Simulation summary

When AsCu₃P [Cmme, orthorhombic] is calculated with PBE, the V/N is 16.7 A^3/atom. When Bi₂FeO₆Ru [R3, rhombohedral] ((0001) biaxial strain, ε = +3%) is calculated with PBEsol, the V/N is 12.2 A^3/atom. We ran PBEsol on BaNbPO2 [P4/mmm] and found that its V/N is 16.9 A^3/atom. When MoSe₂Te₂Ti [Pm, monoclinic] is calculated with LDA, the V/N is 22.7 A^3/atom. When SrMgTe2 [P4/mmm] is calculated with r2SCAN, the V/N is 32.8 A^3/atom. When Hg₂Te₃Zn [Imm2, orthorhombic] (+3% uniaxial deformation along [010]) is calculated with PBE, the V/N is 34.6 A^3/atom. We ran PBE on zinc-blende AlAs (at 6 gigapascals) and found that its V/N is 21.8 A^3/atom. In experiments on AlAs (F-43m) at ambient pressure, the volume is 22.67 Å³/atom (diffraction). We ran MACE-MPA-0 (machine-learned potential) on W2CoAg [Pmmm] and found that its V/N is 14.7 A^3/atom.